## BiAg2BaP (space group No. 129), Au incorporated on the Ag sublattice (4-fold site), site fraction 1/16
DFT-HSE06 results
ΔE_sub: 0.08 eV

## CrFeCo2 (space group I-4m2), (100) surface, 3.5 Å film
DFT (LDA) results
workfunction: 4.10 eV

## BiMnCsCl6 (space group No. 149), neutral Cl vacancy, simulation box of 27 atoms
TASK results
highest spin moment of any atom: 4.635 μ_B

## TiCr2Ag2Se6 (space group No. 162), (10-10) surface plane, thickness t = 10.8 Å
DFT-HSE06 results
remark: doubtful: it includes the strain energy of another functional's geometry
E_surf: 0.55 J/m²

## Ti4Pt3NiGe4 (space group Amm2), neutral Ge vacancy (next to 1 Ni, 3 Pt and 6 Ti), 24-atom cell
AM05 results
total spin moment per cell: 0.008 μ_B
highest spin moment of any atom: 0.002 μ_B

## VTi3C2N2 (space group No. 12)
mBEEF results
DOS near EF (about ±0.2 eV): 0.467 states/eV per atom

## Cs2NaFeH6 (space group P-3m1), (11-20) surface, 6.2 Å film
DFT-HSE06 results
highest spin moment of any atom: 0.930 μ_B

## YNi2Zn3 (space group P6/mmm), neutral Y-on-Ni antisite, 36-atom cell
DFT-HSE06 results
DOS near EF (about ±0.4 eV): 0.422 states/eV per atom

## Sn4Bi2P (space group R-3m), (10-11) surface, 7.4 Å film
TM results
remark: doubtful: it includes the strain energy of another functional's geometry
E_surf: 0.39 J/m²

## Al8Cu4La (space group No. 12), Cd incorporated on the Al sublattice (14-fold site), site fraction 1/16
DFT-PBEsol results
DOS near EF (about ±0.4 eV): 0.278 states/eV per atom

## USiSe (space group I4/mmm), (100) surface, 5.8 Å film
DFT-PBEsol results
workfunction: 3.76 eV

## Cd3Mg2STe4 (space group No. 8), (0 1 0) surface plane, thickness t = 6.7 Å
DFT-PBEsol results
computed lowest direct band-gap energy E_dir: 1.865 eV

## BiAuAs (space group No. 198), (0 0 1) surface plane, thickness t = 6.6 Å
BEEF-vdW results
CBM depth below vacuum: 4.57 eV

## ZnCa2O3 (space group No. 36), P incorporated on the O sublattice (4-fold site), site fraction 1/24
DD-PBE0 results
remark: doubtful
computed max. energy gap near EF: 2.314 eV

## IrTaCa (space group No. 129), (1 0 1) surface plane, thickness t = 7.5 Å
DFT-PBEsol results
E_surf: 1.65 J/m²

## Lu4Te3S2O2 (space group C2)
mTASK results
hole effective mass mh* harmonically averaged over directions: 0.320 m0

## VTeI (space group P21/m), sheet, 1 layer
MVS results
highest spin moment of any atom: 2.086 μ_B

## Zr3C2Sn (space group No. 194), neutral C vacancy, simulation box of 36 atoms
DFT-r2SCAN results
DOS near EF (about ±0.4 eV): 0.349 states/eV per atom

## Zr3IrNi2Zn3 (space group P-62m), (10-10) surface, 6.1 Å film
DFT-HSE06 results
workfunction: 3.61 eV

## Al4Co2Sc3 (space group No. 174), Zn incorporated on the Al sublattice (8-fold site), site fraction 1/12
r²SCAN+rVV10 results
DOS near EF (about ±0.4 eV): 0.535 states/eV per atom
spin polarization around the Fermi energy: -7.89 %
total spin moment per cell: 1.628 μ_B
highest spin moment of any atom: 0.758 μ_B

## MnV2Ti2 (space group No. 69)
PET-OMat-S (machine-learned potential) results
mean atomic volume: 14.1 Å³/atom

## Zr5AlSb3 (space group P63/mcm), neutral Zr-on-Al antisite, 36-atom cell
DFT-r2SCAN results
mean outward displacement of first-shell atoms from the defect site: 0.096 angstrom
maximum displacement of a host atom from its unrelaxed position: 0.139 angstrom

## TiNbAu (space group P4/nmm)
DFT-r2SCAN results
ΔHf: -0.32 eV per atom

## YBiO2Se (space group Cmcm)
DFT-PBEsol results
incompressibility: 85 GPa

## MgSnN2 (space group Pna21), (100) surface, 5.9 Å film
DFT-PBEsol results
computed lowest direct band-gap energy E_dir: 0.692 eV
experimental value: bulk MgSnN2 (alloy, Fm-3m): band gap 2.3 eV

## Cu2Zr2GeSiP2 (space group No. 115), neutral P-on-Cu antisite defect (site 2 of 2), 32-atom simulation cell, with respect to the elemental phases
DFT-HSE06 results
remark: doubtful: it includes the strain energy of another functional's geometry
energy of formation: 3.25 eV

## Ta2V2C3 (space group C2/m), (001) surface, 10.0 Å film
r²SCAN+SOC results
remark: doubtful: it includes the strain energy of another functional's geometry
E_surf: 2.39 J/m²

## ZnFr2Te2 (space group No. 15), Bi incorporated on the Te sublattice, site fraction 1/12
DFT-HSE06 results
ΔE_sub: 2.23 eV

## Hg3Zn3S4Se2 (space group Cm), neutral Se vacancy (next to 4 Hg), 36-atom cell, from the pure elements
DFT-PBEsol results
energy of formation: 0.93 eV

## SnGe3 (space group No. 160)
PET-MAD-S 1.6 (machine-learned potential) results
ΔHf: 0.05 eV per atom

## In2PAs (space group No. 31), (1 0 0) surface plane, thickness t = 10.6 Å
HISS results
computed lowest direct band-gap energy E_dir: 1.790 eV

## MoNbS2Se2 (space group No. 12), 2D slab, N = 2 layers
HISS results
DOS near EF (about ±0.2 eV): 0.292 states/eV per atom